| compound | space group | functional | remark | result | lab value |
|---|---|---|---|---|---|
| Hg2TeO3 | Pma2, #28 | r²SCAN+rVV10 | - | average Hg Bader charge 0.60 e; average Te Bader charge 2.31 e; average O Bader charge -1.17 e | - |
| ScTiNiCu | F-43m | r²SCAN | - | volumetric mass density 5.96 g/cm3 | - |
| Ba2GaSn4 | P21/m | r²SCAN | - | average Ba Bader charge 1.26 e; average Ga Bader charge -0.22 e; average Sn Bader charge -0.58 e | - |
| Mg4PtAu | R-3m, #166 | r²SCAN | - | color coordinate L* 89; a* value 2; CIELAB yellow-blue coordinate b* -1; C* (CIELAB color) 2 | - |
| AgZnSn | I4/mmm, #139 | r²SCAN | - | closest Zn–Zn contact distance 2.63 Å; NN Ag–Zn separation 2.72 Å; closest Sn–Sn contact distance 3.09 Å | - |
| Sc2BiTe | R3m, #160 | r²SCAN+rVV10 | - | color coordinate L* 69; a* value 1; CIELAB yellow-blue coordinate b* 3; C* (CIELAB color) 3 | - |
| Ca3GaSb3 | Cmce | r²SCAN+rVV10 | - | me*[010] 0.33 m_0; effective electron mass in the c direction 0.35 m_0; electron mass parallel to the a-axis 0.67 m_0 | - |
| Cs3Ho3PuS8 | R-3m | HSE | 4f levels left out | calculated band gap Eg 1.9 eV | - |
| Zr3N4 | Pnma | r²SCAN | - | second-order elastic constant C44 51.7 GPa; second-order elastic constant C55 103 GPa; second-order elastic constant C66 126 GPa | - |
| Zr2FeIr | P4/mmm | r²SCAN | - | calculated band gap with SOC 0.00 eV | - |
| Sr3O2(SO4) | Cmc21, #36 | r²SCAN | - | average Sr Bader charge 1.59 e; average S Bader charge 4.05 e; average O Bader charge -1.47 e | - |
| Ag2Zn5Ga4 | C2/m, #12 | r²SCAN | - | N(EF) 0.30 per eV per atom | - |
| KSmMgCl6 | P-31c, #163 | r²SCAN+rVV10 | - | E_form -2.5 eV atom⁻¹ | - |
| Bi2MgTiO6 | P21/c, #14 | r²SCAN shifted to the HSE06 gap with spin–orbit coupling | - | nb(589 nm) 2.66; index of refraction at 589 nm for light polarized perpendicular to the ab-plane 2.69; refractive index na at 589 nm 2.74 | - |
| Pd5Cu2Te | I4/mmm, #139 | r²SCAN | - | E_form -0.1 eV atom⁻¹ | - |
| Na2AgSb | Cmcm, #63 | r²SCAN+rVV10 | - | V/N 26 Å3/atom | volume = 26.50 Å³/atom (diffraction) |
| Sr2Au4Zn3Ge | P-4m2 | r²SCAN | - | ωp 4.18 eV; root mean square (RMS) electron velocity on the Fermi surface 6.65 ×10⁵ m/s; resistivity–mean free path product (ρλ) 20.3 ×10⁻¹⁶ Ω m²; lowest Drude plasma frequency 2.69 eV; largest intraband plasma frequency 4.75 eV; resistivity scaling figure of merit ρλ for the best axis 15.6 ×10⁻¹⁶ Ω m² | - |
| SrLaNi4Si2 | P-6m2, #187 | r²SCAN | - | imaginary part of the interband dielectric function at 3 eV 9.5; imaginary part of the interband dielectric function at 5 eV 5.9 | - |
| BaVS3 | Cc, #9 | r²SCAN | - | magnitude of e²qQ/h at the V site 11.2 MHz; maximum vanadium nuclear quadrupole resonance (NQR) frequency 2.39 MHz | - |
| Zr4N3 | I4/mmm, #139 | r²SCAN | - | absorption cross section per unit volume of a small sphere in water from 400 to 700 nm 21 μm²/μm³; absorption cross section per unit volume of a small sphere in water from 700 to 1350 nm 5.3 μm²/μm³ | - |
| CsTlSO4 | Cmcm, #63 | r²SCAN | - | Cs 5p electron count per atom (filled states) 5.9; DOS-weighted average of E − E_VBM over occupied Cs 5p states -6.47 eV; Tl 6s electron count per atom (filled states) 1.9; DOS-weighted average of E − E_VBM over occupied Tl 6s states -3.08 eV; Tl 6p electron count per atom (filled states) 0.5; DOS-weighted average of E − E_VBM over occupied Tl 6p states -4.48 eV | - |
| AgPbPuCl6 | P42nm, #102 | r²SCAN+rVV10 | - | saturation magnetization 0.22 T | - |
| Ti2FeRh | P4/mmm | r²SCAN | - | NN Ti–Fe separation 2.58 Å; NN Ti–Rh separation 2.68 Å | - |
| EuGeS3 | P-1, #2 | r²SCAN+rVV10 | - | second-order elastic constant C11 66.4 GPa; second-order elastic constant C12 18.8 GPa; second-order elastic constant C13 22.4 GPa; second-order elastic constant C22 62.3 GPa; second-order elastic constant C23 20.9 GPa; second-order elastic constant C33 74.4 GPa | - |